First-principles data

HSE06 run on orthorhombic AsB₈P₆Sb (space group Amm2), under uniaxial strain of -3.6% in the [001] direction finished: average volume per atom = 12.2 Å³ per atom
SCAN+rVV10 run on rhombohedral AlInO₃ (space group R3c), -1% isotropic strain within the (0001) plane finished: average volume per atom = 10.0 Å³ per atom
r2SCAN run on Sn9Si7 (space group P3m1) finished: average volume per atom = 28.1 Å³ per atom
MACE-MPA-0+D3(BJ) (machine-learned potential) run on monoclinic As₂MgO₈Sn (space group C2/m) finished: average volume per atom = 12.5 Å³ per atom
MACE-MPA-0+D3(BJ) (machine-learned potential) run on monoclinic Bi₂O₄Sr (space group C2/m), -3% isotropic strain within the (100) plane finished: average volume per atom = 17.6 Å³ per atom
rev-vdW-DF2 run on rhombohedral Bi₂Ge₂S₂Te₃ (space group R3m), +1.6% isotropic strain within the (0001) plane finished: average volume per atom = 28.9 Å³ per atom
r²SCAN+D3(BJ)-ATM run on C4HN5 (space group P21/c) finished: average volume per atom = 12.4 Å³ per atom [measured: volume = 12.72 Å³/atom (200 K, diffraction)]
PBEsol run on rhombohedral CGePb₂ (space group R3m), under uniaxial strain of +1.5% in the [0001] direction finished: average volume per atom = 24.7 Å³ per atom
PBEsol+D4 run on CO2 (space group R-3c), at 1 GPa finished: average volume per atom = 13.3 Å³ per atom [measured: CO2 (Pa-3) at ambient pressure: volume = 14.82 Å³/atom (150 K, diffraction)]
HSE06 run on tetragonal Ga₂Ni₂Sr (space group I4/mmm) (remark: doubtful: it relaxed to a cell whose proportions differ from the given one's by over 8%) finished: average volume per atom = 18.5 Å³ per atom
r²SCAN+D3(BJ)-ATM run on monoclinic C₇H₅As (space group Pc) finished: average volume per atom = 12.5 Å³ per atom
PBEsol run on hexagonal In₂RuZr₆ (space group P6̄2m) finished: average volume per atom = 21.2 Å³ per atom
LDA run on NaGeSb (space group P63mc) finished: average volume per atom = 26.6 Å³ per atom
rigid-ion Morse (force field) run on cubic O₈TiZr₃ (space group P4̄3m), pressurized to 5 GPa finished: average volume per atom = 10.9 Å³ per atom
HSE06 run on rhombohedral Mg₅SSeTe₃ (space group R3m), under uniaxial strain of -1.2% in the [11̄00] direction finished: average volume per atom = 29.6 Å³ per atom
PBEsol run on tetragonal MoSe₂ (space group P4₂/mnm) finished: average volume per atom = 20.8 Å³ per atom
r²SCAN+rVV10 run on trigonal S₇Sn₅ (space group P3̄m1), +0.8% isotropic strain within the (0001) plane finished: average volume per atom = 23.4 Å³ per atom
rev-vdW-DF2 run on SiTe (space group P63mc) finished: average volume per atom = 31.8 Å³ per atom
rVV10 run on triclinic C₂₆H₂₆I₂N₂S₃ (space group P1̄) finished: average volume per atom = 10.8 Å³ per atom
rev-vdW-DF2 run on orthorhombic C₂N₂ (space group Pbca), pressurized to 0.5 GPa finished: average volume per atom = 15.4 Å³ per atom
HSE06+D3(BJ) run on tetragonal C₄H₁₂I₂CuN₂₀ (space group P4nc) finished: average volume per atom = 12.2 Å³ per atom
LDA run on Ag2CaSiS4 (space group Pmn21) finished: average volume per atom = 21.5 Å³ per atom
PBEsol run on paramontroseite O₂V, under uniaxial strain of +1% in the [001] direction finished: average volume per atom = 10.5 Å³ per atom [measured: unstrained O2V (Pnma): volume = 11.21 Å³/atom (diffraction)]
SOGGA run on orthorhombic Al₆TiW₂ (space group C222), pressurized to 12 GPa finished: average volume per atom = 14.4 Å³ per atom
r2SCAN run on HfTi2N2 (space group Immm) finished: average volume per atom = 12.3 Å³ per atom
PBEsol run on orthorhombic Ba₂BiLi₂Sb (space group Imma), +2% isotropic strain within the (001) plane finished: average volume per atom = 31.4 Å³ per atom
HSE06 run on trigonal O₆SbYZr (space group P3̄1c) finished: average volume per atom = 13.3 Å³ per atom
PBEsol run on Rb3CrO8 (space group I-42m) finished: average volume per atom = 15.6 Å³ per atom
r2SCAN run on tetragonal S₂Y (space group P4₂/mnm) finished: average volume per atom = 27.5 Å³ per atom
SevenNet-0+D3(BJ) (machine-learned potential) run on monoclinic C₆H₆N₂OS₂ (space group P2₁) (remark: doubtful: it relaxed to a cell whose proportions differ from the given one's by over 8%) finished: average volume per atom = 10.5 Å³ per atom [measured: volume = 11.79 Å³/atom (203 K, diffraction)]
BEEF-vdW run on monoclinic Pt₂Se₅Te₃Zr₂ (space group Pm), under uniaxial strain of -0.8% in the [010] direction finished: average volume per atom = 28.0 Å³ per atom
PET-MAD-S 1.6+D3(BJ) (machine-learned potential) run on W4S3Se5 (space group Pm), +1.6% biaxial strain in the (001) plane finished: average volume per atom = 20.2 Å³ per atom